DFT results

formula & symmetry & case & functional & remark & result & experimental value \\
\hline
Nb$_2$Te$_3$ & C2/m, #12 & - & r2SCAN+rVV10 & - & bulk modulus 55 GPa & - \\
BiSb3 & R-3m & - & r2SCAN+rVV10 & - & volume 31.9 Å³/atom & - \\
Zr$_2$SiAsSe$_2$ & P$\bar{4}$m2, #115 & - & r2SCAN+rVV10 & - & calculated band gap 0.00 eV & - \\
C15 HfW2 & Fd-3m & face: (3 1 1) & r²SCAN & - & surface energy of the lowest termination of (311) 2.54 J/m²; work function of the lowest termination of (311) 3.79 eV & - \\
Fe$_5$Ni$_3$(0 2 1) & Cmmm, #65 & slab: large & RPBE & - & adsorption energy of O by RPBE -0.616 eV & - \\
GeI$_2$F$_2$ & C2/c, #15 & - & an optimally tuned hybrid with spin-orbit coupling & - & calculated band gap 4.93 eV & - \\
fluorite ZrO$_2$ & - & - & HSE & - & calculated band gap 4.98 eV & band gap = 6.1 eV (cubic, direct) \\
Ta2GaC MAX phase & P63/mmc & interstitial Cl & r²SCAN & - & binding energy of one added Cl atom -2.22 eV; volume that one added Cl atom takes up 18.2 Å³; change of the cell's net moment with one Cl atom added 0.00 μB & - \\
Ca$_3$GaO(1 0 0) & Pm$\bar{3}$m, #221 & - & r²SCAN & on the Ca2O side of (100), nearest to Ca & barrier to splitting gaseous H2 in r2SCAN 0.245 eV; transition-state energy for splitting H2 in r2SCAN 0.25 eV & - \\
Ca$_2$Pt$_2$Ge(1 0 1) & C2/c, #15 & - & LDA & - & surface energy 1.10 J/m2 & - \\
Ca$_3$PbSe$_4$ & R$\bar{3}$m, #166 & - & G0W0 from r2SCAN & - & calculated band gap by G0W0 3.03 eV & - \\
Zn$_8$(TeO)(O$_2$)$_7$ & R3, #146 & - & r2SCANh & - & calculated band gap 2.87 eV & - \\
Sc$_{12}$Co$_5$Al & Immm, #71 & - & r²SCAN & - & energy of formation -0.21 eV/atom & - \\
Ba$_6$PtAu(10$\bar{1}$0) & P$\bar{3}$1c, #163 & - & RPBE & - & adsorption energy of whole N2 in RPBE -1.13 eV & - \\
Y$_4$Ni$_3$Ge & Pmm2, #25 & - & r²SCAN & - & volume 20.9 Å³/atom & - \\
SrCuN & Pnma, #62 & - & r²SCAN & - & density 5.15 g/cm³; energy above competing phases -45 meV/atom; cohesive energy 4.04 eV/atom & - \\
Yb$_3$Ge$_5$(21$\bar{3}$1) & P$\bar{6}$2m, #189 & - & r²SCAN & - & surface energy 0.94 J/m2 & - \\
AgAlSnTe4 & I-4 & neutral Te vacancy, Te-rich & r2SCAN+rVV10 & - & defect formation energy 1.83 eV & - \\
KUVO6 & P21/c & - & r²SCAN & - & volume 15.9 Å³/atom & volume = 15.65 Å³/atom (diffraction) \\
SrTcO$_3$ & Pnma, #62 & - & r²SCAN & - & net moment 0.00 μB/atom & - \\
Ag2BeGeSe4 & I-4 & - & r2SCAN+rVV10 & - & density 5.62 g/cm³; energy above competing phases 12 meV/atom; cohesive energy 3.53 eV/atom & - \\
LiCaAlF$_6$ (LiCAF) & - & - & r2SCAN, at 300 K with vibrations & - & volume at 300 K with vibrations by r2SCAN 11.76 Å³ per atom & volume = 11.57 Å³/atom (diffraction) \\
Dy$_3$ZrN$_4$ & Cmmm, #65 & - & r2SCAN+rVV10 & 100% if the elements aren't told apart & share of the equilibrium shape on its main form of face 67 % & - \\
Na8Al6Si6O25 & R3 & - & r²SCAN & - & energy of formation -2.85 eV/atom & - \\